Computed values

formula & symmetry & case & experiment & theory & remark & result \\
\hline
AlGeN2 & P6_3/mmc & fixed GaGeN2 cell & - & GGA-PBE & - & DOS within ~0.2 eV of EF 0.397 states/eV per atom \\
Pb3CGe2 & I-4m2 & - & - & vdW-DF-cx & - & DOS within ~0.2 eV of EF 0.321 states/eV per atom \\
InSe & Fm-3m & fixed InTe cell & - & r²SCAN & - & DOS within ~0.2 eV of EF 0.591 states/eV per atom; mean Fermi velocity ⟨vF⟩ 7.013 10⁵ m/s \\
CuZnO2 & Cm & P = 12 GPa & - & r2SCAN+rVV10 & - & DOS within ~0.2 eV of EF 0.672 states/eV per atom \\
MnFe2CoB2 & Cm & - & - & MS2 & - & DOS within ~0.2 eV of EF 0.556 states/eV per atom; spin polarization near EF -15.53 %; largest on-site spin moment 1.942 Bohr magnetons \\
Cd2SSe & P4/mmm & P = 6 GPa & - & PBE+D3 & - & DOS within ~0.2 eV of EF 0.096 states/eV per atom \\
Sn2TiTaO6 & Pmm2 & - & - & rev-vdW-DF2 & doubtful: a missing or small moment may come from starting with too little spin, or none & DOS within ~0.2 eV of EF 0.361 states/eV per atom \\
CoMn & Cmmm & P = 6 GPa & - & GGA-PBEsol & - & DOS within ~0.2 eV of EF 1.609 states/eV per atom; mean Fermi velocity ⟨vF⟩ 2.559 10⁵ m/s; spin polarization near EF 2.38 %; largest on-site spin moment 1.587 Bohr magnetons \\
Ag2CuSn & Pmm2 & - & - & PW91 & - & DOS within ~0.2 eV of EF 0.273 states/eV per atom \\
MnSn2 & I4/mcm & - & ordered moment 2.33 μB (for Mn, neutron diffraction) & LDA (VWN) & - & DOS within ~0.2 eV of EF 0.606 states/eV per atom; spin polarization near EF -32.13 %; largest on-site spin moment 2.047 Bohr magnetons \\
hcp Hf & P6_3/mmc & - & - & GGA-PBEsol & - & DOS within ~0.2 eV of EF 0.811 states/eV per atom; mean Fermi velocity ⟨vF⟩ 3.914 10⁵ m/s \\
MAX-phase Nb2CGe & - & - & - & r²SCAN & - & DOS within ~0.2 eV of EF 0.331 states/eV per atom \\
ScCuMn2S4 & P4/mmm & - & - & SCAN & - & DOS within ~0.2 eV of EF 0.210 states/eV per atom; spin polarization near EF -26.31 %; largest on-site spin moment 3.842 Bohr magnetons \\
In3Te2S & I4/mmm & at 1.5 GPa & - & r²SCAN & - & DOS within ~0.2 eV of EF 0.403 states/eV per atom \\
Ba2ZrTaO6 & P4/mmm & +2% [100] uniaxial strain & - & GGA-PBEsol & - & DOS within ~0.2 eV of EF 0.186 states/eV per atom; energy relative to the unstrained structure 5.205 meV atom⁻¹; σ_uniaxial (tensile > 0) 5.577 GPa \\
ZrMoCN & P3m1 & -1.5% uniaxial strain along [0001] & - & r2SCAN+rVV10 & - & DOS within ~0.2 eV of EF 0.637 states/eV per atom; mean Fermi velocity ⟨vF⟩ 3.182 10⁵ m/s \\
rutile NbO2 & P42/mnm & - & - & PBE+U & - & DOS within ~0.2 eV of EF 0.542 states/eV per atom \\
HfMoN2 & P-3m1 & - & - & GGA-PBE & doubtful & DOS within ~0.2 eV of EF 0.427 states/eV per atom \\
NbZrTaSe6 & P3m1 & - & - & r²SCAN & - & DOS within ~0.2 eV of EF 0.331 states/eV per atom \\
HfTiS2Se2 & - & sheet & - & GGA-PBE & doubtful & DOS within ~0.2 eV of EF 0.117 states/eV per atom \\
InP & P-6m2 & - & InP (zincblende, F-43m): shear modulus 36.5 GPa (isotropic polycrystal average), Young's modulus 92 GPa (single crystal, 300 K, any direction within (111) plane, derived from measured elastic constants, ultrasound velocity), Poisson's ratio 0.37 (single crystal, 300 K, stress and strain within (111) plane, derived from measured elastic constants, ultrasound velocity) & GGA-PBE & - & DOS within ~0.2 eV of EF 0.495 states/eV per atom; mean Fermi velocity ⟨vF⟩ 8.326 10⁵ m/s; shear modulus (VRH average) 21.35 GPa; Hill-averaged Young's modulus 57.57 GPa; relative energy vs. the sphalerite-type polymorph 404.9 meV atom⁻¹; Poisson's ratio (Voigt–Reuss–Hill average) 0.348 \\
NaLiGe2 & Imm2 & - & - & SCAN & - & DOS within ~0.2 eV of EF 0.115 states/eV per atom \\
B11 ZrAg & P4/nmm & - & - & r²SCAN & - & DOS within ~0.2 eV of EF 0.538 states/eV per atom; mean Fermi velocity ⟨vF⟩ 5.054 10⁵ m/s; shear modulus (VRH average) 51.16 GPa; Hill-averaged Young's modulus 133.7 GPa; elastic stiffness coefficient c11 158.7 GPa; elastic stiffness coefficient c12 92.79 GPa \\
L11 NiCu & - & - & - & GGA-PBE & doubtful & DOS within ~0.2 eV of EF 0.879 states/eV per atom; spin polarization near EF -29.68 %; largest on-site spin moment 0.216 Bohr magnetons \\
rock-salt TiS & - & - & - & GGA-PBE & - & DOS within ~0.2 eV of EF 1.043 states/eV per atom; mean Fermi velocity ⟨vF⟩ 5.262 10⁵ m/s; total energy with respect to the R-3m structure 135.5 meV atom⁻¹ \\
Te & Pm-3m & ε_biax = +1.5% in the (110) plane & - & GGA-PBEsol & - & DOS within ~0.2 eV of EF 0.576 states/eV per atom; energy relative to the unstrained structure 2.808 meV atom⁻¹; mean in-plane stress σ∥ (positive = tensile) 0.728 GPa \\
AgSn & P3m1 & - & - & GGA-PBEsol & doubtful & DOS within ~0.2 eV of EF 0.443 states/eV per atom; mean Fermi velocity ⟨vF⟩ 8.429 10⁵ m/s \\
L12 Pt3Zn & Pm-3m & - & - & DFT-LDA & - & DOS within ~0.2 eV of EF 0.827 states/eV per atom; mean Fermi velocity ⟨vF⟩ 4.576 10⁵ m/s \\
half-Heusler NiMnSb & F-43m & +2.4% axial strain along [001] at fixed cross-section & unstrained NiMnSb (half-Heusler, F-43m): ordered moment 3.85 μB (for Mn, spin moment only, XMCD sum rules) & GGA-PBEsol & - & DOS within ~0.2 eV of EF 0.248 states/eV per atom; mean Fermi velocity ⟨vF⟩ 7.964 10⁵ m/s; spin polarization near EF 95.93 %; largest on-site spin moment 3.549 Bohr magnetons; energy relative to the unstrained structure 5.134 meV atom⁻¹; σ_uniaxial (tensile > 0) 4.255 GPa \\
Ag3Pt & Pm-3m & - & - & revPBE & doubtful & DOS within ~0.2 eV of EF 0.283 states/eV per atom \\
MnVC2 & P-6m2 & -3% axial strain along [0001] at fixed cross-section & - & GGA-PBEsol & - & DOS within ~0.2 eV of EF 0.419 states/eV per atom; mean Fermi velocity ⟨vF⟩ 2.409 10⁵ m/s; energy relative to the unstrained structure 19.82 meV atom⁻¹; σ_uniaxial (tensile > 0) -26.06 GPa \\
Fe2SSe & P2_1/m & -3% [100] uniaxial strain & - & GGA-PBEsol & doubtful & DOS within ~0.2 eV of EF 0.432 states/eV per atom; spin polarization near EF 25.63 % \\